{"compound": "Y-Co-Sn compound YCoSn", "space_group": "Pnma", "method": "r2SCAN", "volume [Å³ per atom]": 21}
{"compound": "Th-Au-Sn compound ThAuSn", "space_group": "P3m1", "method": "r2SCAN", "volume [Å³ per atom]": 26}
{"compound": "YScS2", "space_group": "I41/amd", "method": "PBEsol", "volume [Å³ per atom]": 19}
{"compound": "lutetium cadmium sulfide (Lu2CdS4)", "space_group": "Fd-3m", "method": "r2SCAN", "volume [Å³ per atom]": 24, "experiment": "volume 23.41 Å³/atom (diffraction)"}
{"compound": "chalcopyrite CuBS2", "method": "r2SCAN", "volume [Å³ per atom]": 14}
{"compound": "chalcopyrite LiInTe2", "method": "r2SCAN+rVV10", "volume [Å³ per atom]": 33}
{"compound": "SbS2", "space_group": "C2/m", "method": "r2SCAN+rVV10", "volume [Å³ per atom]": 27}
{"compound": "scandium iridium carbide (ScIr3C)", "space_group": "Pm-3m", "method": "r2SCAN", "volume [Å³ per atom]": 14}
{"compound": "calcium beryllium silicide (CaBeSi)", "space_group": "P4/nmm", "method": "r2SCAN", "volume [Å³ per atom]": 18}
{"compound": "NiAs-type CoSb", "space_group": "P63/mmc", "method": "PBEsol", "volume [Å³ per atom]": 16, "experiment": "volume 16.79 Å³/atom (diffraction)"}
{"compound": "actinium arsenide (AcAs)", "space_group": "Fm-3m", "method": "r2SCAN+rVV10", "volume [Å³ per atom]": 33}
{"compound": "CsCuO", "space_group": "Pnma", "method": "r2SCAN", "volume [Å³ per atom]": 25, "experiment": "CsCuO (Ama2): volume 25.60 Å³/atom (diffraction)"}